DFT results

TiCoCuNi (F4̄3m, cubic) by r2SCAN → theoretical energy gap 0.00 eV
Cu₂GaAlO₄ (P3̄m1, trigonal), biaxial ε∥ = -0.8%, (0001) plane by LDA → theoretical energy gap 1.41 eV; vs experiment: unstrained CuAl0.5Ga0.5O2 (alloy, R-3m): band gap = 2.84 eV (optical absorption)
Cd2Mg5S4Se3 (R3m) by HSE06 → theoretical energy gap 2.48 eV
Zn3STe2 (P3m1) by HSE06 → theoretical energy gap 1.28 eV